First-principles data

| Compound | Case | Theory | Result | experiment |
|---|---|---|---|---|
| moissanite-6H (SiC) | initial space group P63mc | MEAM (force field) | atomic volume 10.4 Å³/atom | volume 10.36 Å³/atom (6-layer polytype, diffraction) |
| WMoS4 | 2D sheet, uniaxial ε = +3.2% along the shortest lattice translation | revPBE | elastic strain energy 10.58 meV per atom; in-plane uniaxial stress (+ tensile, − compressive) 3.557 N/m | - |